1. CsRbK2ZnAs2 in No. 160: r²SCAN (remark: without LO-TO splitting) highest Γ-point phonon frequency 330 cm^-1
2. GaIn4As3P2 in No. 160, at 1 GPa: r²SCAN (remark: without LO-TO splitting) highest Γ-point phonon frequency 336 cm^-1
3. Ag4RhCu in No. 97: MACE-MPA-0 (machine-learned potential) (remark: without LO-TO splitting) highest Γ-point phonon frequency 256 cm^-1
4. Ti4C5 in No. 87: GFN1-xTB (tight binding) (remark: without LO-TO splitting) highest Γ-point phonon frequency 512 cm^-1
5. HfTiN2S in No. 107, -1% biaxial strain in the (001) plane: GGA-PBEsol (remark: without LO-TO splitting) highest Γ-point phonon frequency 691 cm^-1
6. RbHS in No. 63, at 6 GPa: GGA-PBEsol (remark: without LO-TO splitting) highest Γ-point phonon frequency 2590 cm^-1
7. Mg2Pb3S3Se2 in No. 166, +2% biaxial strain in the (10-10) plane: HSE (remark: without LO-TO splitting) highest Γ-point phonon frequency 303 cm^-1
8. NbZrS2Te2 in No. 8: r²SCAN+D3(BJ) (remark: without LO-TO splitting) highest Γ-point phonon frequency 333 cm^-1
9. Zn2SeTe in No. 160: DFT-LDA (remark: without LO-TO splitting) highest Γ-point phonon frequency 240 cm^-1
10. Al2SeS in No. 31: PET-MAD-S 1.6 (machine-learned potential) (remark: without LO-TO splitting) highest Γ-point phonon frequency 465 cm^-1
11. Al5AsSb4 in No. 44: r²SCAN (remark: without LO-TO splitting) highest Γ-point phonon frequency 341 cm^-1
12. Sc3CoIn2 in No. 123, +1.2% biaxial strain in the (110) plane: r²SCAN (remark: without LO-TO splitting) highest Γ-point phonon frequency 261 cm^-1
13. Mg2Te3O in No. 4: r²SCAN (remark: without LO-TO splitting) highest Γ-point phonon frequency 681 cm^-1
14. HfCdGa2 in No. 123: r²SCAN (remark: without LO-TO splitting) highest Γ-point phonon frequency 195 cm^-1
15. MgCdSe2 in No. 123: HSEsol (remark: without LO-TO splitting) highest Γ-point phonon frequency 183 cm^-1
16. Cs2LiSbBr6 in No. 225: GGA-PBEsol (remark: without LO-TO splitting) highest Γ-point phonon frequency 221 cm^-1
17. CaNi4O8 in No. 166: r²SCAN (remark: without LO-TO splitting) highest Γ-point phonon frequency 643 cm^-1
18. Cs3RbAu2AsP in No. 6: PET-MAD-S 1.6 (machine-learned potential) (remark: without LO-TO splitting) highest Γ-point phonon frequency 282 cm^-1
19. 2H-AgAlO2, +0.75% uniaxial strain along [1-100]: r²SCAN (remark: without LO-TO splitting) highest Γ-point phonon frequency 804 cm^-1; vs experiment: unstrained AgAlO2 (3-layer polytype, R-3m): highest zone-centre phonon = 711 cm⁻¹ (powder, Raman)
20. Cr2S3Se in No. 156: rVV10 (remark: without LO-TO splitting) highest Γ-point phonon frequency 476 cm^-1
21. ZnTe in No. 160: GGA-PBEsol (remark: without LO-TO splitting) highest Γ-point phonon frequency 195 cm^-1; vs experiment: ZnTe (zinc blende, F-43m): highest zone-centre phonon = 177 cm⁻¹ (single crystal, 300 K, off-resonance Raman)
22. SrCaAuP in No. 216: HSE (remark: without LO-TO splitting) highest Γ-point phonon frequency 163 cm^-1
23. AgCu5 in No. 123, -0.75% uniaxial strain along [110]: PET-OMAD-S (machine-learned potential) (remark: without LO-TO splitting) highest Γ-point phonon frequency 246 cm^-1
24. Sc3As2S in No. 71, -3% biaxial strain in the (100) plane, other dimensions held: PET-MAD-S 1.6 (machine-learned potential) (remark: without LO-TO splitting) highest Γ-point phonon frequency 312 cm^-1
25. KRb3Pd2H4 in No. 38, -2.4% uniaxial strain along [010]: r²SCAN (remark: without LO-TO splitting) highest Γ-point phonon frequency 1672 cm^-1
26. NaSrInF6 in No. 149, on the lattice of NaSrGaF6: optB88-vdW (remark: without LO-TO splitting) highest Γ-point phonon frequency 513 cm^-1
27. Cr3N2 in No. 166, -0.8% uniaxial strain along [1-100]: r²SCAN (remark: without LO-TO splitting) highest Γ-point phonon frequency 635 cm^-1
28. zinc-blende BeS in No. 216, +3% biaxial strain in the (001) plane: PET-OMat-S (machine-learned potential) (remark: without LO-TO splitting) highest Γ-point phonon frequency 531 cm^-1
29. BaPdAlSi2 in No. 107: PET-OMAD-S (machine-learned potential) (remark: without LO-TO splitting) highest Γ-point phonon frequency 295 cm^-1
30. NbGa in Cmmm: PET-MAD-S 1.6 (machine-learned potential) (remark: doubtful: it relaxed to a cell whose proportions differ from the given one's by over 8%; without LO-TO splitting) highest Γ-point phonon frequency 249 cm^-1
31. BeScAlSe4 in No. 82: BEEF-vdW (remark: without LO-TO splitting) highest Γ-point phonon frequency 443 cm^-1
32. Sn3Si5 in No. 160: r²SCAN (remark: without LO-TO splitting) highest Γ-point phonon frequency 465 cm^-1